Simulation summary

## IrF$_{4}$ (iridium tetrafluoride) (space group Fdd2, #43), at 2.5 GPa
HSE12s results
max. atomic spin moment m$_{s}$: 0.773 Bohr magnetons

## CdMoF$_{6}$ (space group R$\bar{3}$, #148)
WC results
max. atomic spin moment m$_{s}$: 1.544 Bohr magnetons

## MgRh$_{2}$CoC (space group P4/mmm, #123)
HSE06 results
max. atomic spin moment m$_{s}$: 2.062 Bohr magnetons

## CsYMnCl$_{6}$ (space group P$\bar{3}$1m, #162)
HSE06 results
max. atomic spin moment m$_{s}$: 4.584 Bohr magnetons
energy relative to the ordered P312 structure: 81.11 meV atom⁻¹

## MgVO$_{3}$ (space group Cmcm, #63)
rSCAN results
max. atomic spin moment m$_{s}$: 1.019 Bohr magnetons
median optical transition energy: 7.261 eV

## delafossite cuprous ferrite
MS0 results
max. atomic spin moment m$_{s}$: 4.131 Bohr magnetons
experiment: ordered moment 4.4 μB (for Fe, by neutron diffraction)

## Li$_{3}$CrH$_{6}$ (space group C2/m, #12)
HSE06 results
max. atomic spin moment m$_{s}$: 2.975 Bohr magnetons

## C$_{4}$H$_{16}$Cl$_{4}$FeN$_{2}$ (space group P2$_{1}$/c, #14)
LDA+U results
max. atomic spin moment m$_{s}$: 3.615 Bohr magnetons

## LaBiFe2O6 (space group Pmn21)
r2SCAN results
max. atomic spin moment m$_{s}$: 4.140 Bohr magnetons

## Ta$_{2}$VO$_{6}$ (space group P4$_{2}$/mnm, #136), +3% biaxial strain in the (001) plane, other dimensions held
r2SCANh results
remark: not the ground state
max. atomic spin moment m$_{s}$: 2.555 Bohr magnetons
median optical transition energy: 6.651 eV

## FrCrF$_{6}$ (space group R$\bar{3}$m, #166), spins alternating (0001) planes
r2SCAN results
max. atomic spin moment m$_{s}$: 1.134 Bohr magnetons
total energy with respect to the ferromagnetically initialized calculation: 19.27 meV per Cr atom

## Mg2MoInO6 (space group R3), -1% biaxial strain in the (0001) plane
LDA results
max. atomic spin moment m$_{s}$: 0.689 Bohr magnetons

## VMoBr$_{6}$ (space group R$\bar{3}$, #148)
HSE06 results
max. atomic spin moment m$_{s}$: 2.537 Bohr magnetons

## BaCaRh2O8 (space group C2)
r2SCAN results
max. atomic spin moment m$_{s}$: 0.581 Bohr magnetons

## TiHf$_{2}$VO$_{8}$ (space group C222, #21)
HSEsol results
max. atomic spin moment m$_{s}$: 0.873 Bohr magnetons

## CdNi$_{2}$Br$_{6}$ (space group P$\bar{3}$1m, #162)
r2SCAN+rVV10+SOC results
max. atomic spin moment m$_{s}$: 1.518 Bohr magnetons
largest orbital moment magnitude on any atom: 0.070 Bohr magnetons

## Ca$_{2}$MnO$_{3}$ (space group Immm, #71), +3.6% uniaxial strain along [010], other dimensions held
r2SCAN results
max. atomic spin moment m$_{s}$: 4.505 Bohr magnetons
total energy per atom referenced to zero strain: 9.839 meV atom⁻¹
uniaxial stress (tension positive): 6.666 GPa

## EuNiSi3 (space group I4mm)
PBEsol results
max. atomic spin moment m$_{s}$: 6.417 Bohr magnetons

## BaBe2NiB2O6F2 (space group P-3)
DD-r2SCANH results
max. atomic spin moment m$_{s}$: 1.800 Bohr magnetons

## NiAgB$_{2}$F$_{8}$ (space group P$\bar{3}$m1, #164)
PBEsol+SOC results
max. atomic spin moment m$_{s}$: 1.138 Bohr magnetons
largest orbital moment magnitude on any atom: 0.190 Bohr magnetons

## Ag$_{2}$CuF$_{4}$ (space group Cmce, #64), +1% biaxial strain in the (001) plane
PBEsol+U+D3(BJ) results
max. atomic spin moment m$_{s}$: 0.726 Bohr magnetons

## Ge$_{2}$MnSe$_{4}$ (space group C2/m, #12), spins up-up-down
BEEF-vdW results
max. atomic spin moment m$_{s}$: 3.264 Bohr magnetons

## TaNbVO$_{6}$ (space group Cm, #8), spins up-up-down
r2SCAN results
max. atomic spin moment m$_{s}$: 2.079 Bohr magnetons
relative energy (FM start = 0): 4.913 meV per V atom

## Pt$_{2}$FeNi$_{2}$Si$_{2}$ (space group C2/m, #12), spins up-up-down
LDA (VWN) results
max. atomic spin moment m$_{s}$: 1.647 Bohr magnetons